Computed values

When rhombohedral NaBi2TaO6 in R3, no. 146 (R3 configuration, 50% heteroatomic pairs) is calculated with DFT-r2SCAN, the electron band mass is 1.31 m0.
When triclinic C6H10Cl4N4Pt in P-1, no. 2 (at 1 GPa) is calculated with PET-OMat-S+D3(BJ) (machine-learned potential), the volume per atom is 11.6 A^3/atom. Measurements on C6H10Cl4N4Pt (P-1) at ambient pressure find a volume of 12.77 Å³/atom (293 K, diffraction).
When trigonal Ca2CdO3 in P-3m1, no. 164 (with the lattice vectors of Ca2MgO3) is calculated with DFT-r2SCAN, the θD from the mean sound velocity is 570.4 K.
When Ni6RhCo in P4/mmm is calculated with DFT-PBEsol, the magnetic moment per atom is 0.81 μB/atom.
When monoclinic ordered Ta0.8Nb0.2Se2 in Cm, no. 8 is calculated with vdW-DF-cx, the average DOS within approximately ±0.4 eV of the Fermi level is 0.634 states/eV per atom.
We ran DFT-r2SCAN on PdAu2In in P3m1 (-2.25% uniaxial strain along [11-20], other dimensions held) and found that its average DOS within approximately ±0.2 eV of the Fermi level is 0.343 states/eV per atom, its mean Fermi velocity ⟨vF⟩ is 7.835 10⁵ m/s, its energy difference ΔE with respect to the unstrained lattice is 3.042 meV/atom and its σ (uniaxial, tension positive) is -2.580 GPa.
When B2 cobalt aluminide in Pm-3m, no. 221 is calculated with PET-OMat-S (machine-learned potential), the GH is 101.8 GPa, the Hill Young's modulus EH is 256.0 GPa, the elastic tensor component C11 is 260.2 GPa, the elastic tensor component C12 is 133.9 GPa, the elastic tensor component C44 is 140.2 GPa and the Hill-averaged Poisson ratio is 0.258. In experiments on CoAl (Pm-3m), the Young's modulus is 294 GPa (B2).
When orthorhombic GdScCu4 in Pmna, no. 53 is calculated with DFT-r2SCAN, the average DOS within approximately ±0.4 eV of the Fermi level is 0.638 states/eV per atom, the spin polarisation of the electronic states near the Fermi level is 1.44 % and the largest single-site spin moment (m_max) is 6.896 μB.
We ran DFT-r2SCAN on Al2ZnSnN4 in Pm (on the lattice of Sc2ZnSnN4) and found that its orientationally averaged effective hole mass (harmonic average) is 0.519 m0.
When tetragonal Sc2Ag5 in I4/mmm, no. 139 is calculated with DFT-PBEsol, the average DOS within approximately ±0.2 eV of the Fermi level is 1.012 states/eV per atom.
When cubic FeAu in Pm-3m, no. 221 is calculated with WC (remark: not the ground state), the average DOS within approximately ±0.2 eV of the Fermi level is 1.605 states/eV per atom, the spin polarisation of the electronic states near the Fermi level is -83.40 % and the largest single-site spin moment (m_max) is 2.801 μB. Measurements on FeAu (P4/mmm) find an ordered moment of 2.5 μB (film, for Fe).
When tetragonal Zr5Mn3 in P4/mmm, no. 123 is calculated with DFT (LDA), the average DOS within approximately ±0.2 eV of the Fermi level is 1.170 states/eV per atom.
When monoclinic GaBiS in C2/m, no. 12 is calculated with r²SCAN+D3(BJ), the calculated VBM–CBM gap is 0.30 eV.
We ran DFT-r2SCAN on hexagonal ScHfN in P-6m2, no. 187 (at 7.5 GPa) and found that its lattice parameter along the a axis is 3.117 Å, its c-axis lattice parameter is 10.47 Å, its density ρ is 8.952 g/cm^3, its mean nearest-neighbor separation is 2.342 Å, its shortest bond length from N to its first coordination sphere is 2.170 Å and its maximum first-shell bond length around nitrogen is 2.254 Å.
We ran DFT-PBEsol on Eu2Zn2GeSn in P-6m2 and found that its magnetic moment per atom is 2.33 μB/atom.
When tetragonal silver gallium sulfide (+3.6% isotropic strain within the (100) plane) is calculated with mBEEF, the strong-absorption onset (α = 10 μm⁻¹) is 2.796 eV, the power reflection coefficient at 589 nm is 21.13 %, the index of refraction at 589 nm is 2.691, the imaginary part of the refractive index at 589 nm is 0.155, the index of refraction at 193 nm is 2.399 and the imaginary part of the refractive index at 193 nm is 1.365. As measured, unstrained AgGaS2 (chalcopyrite, I-42d) has a refractive index of 2.4.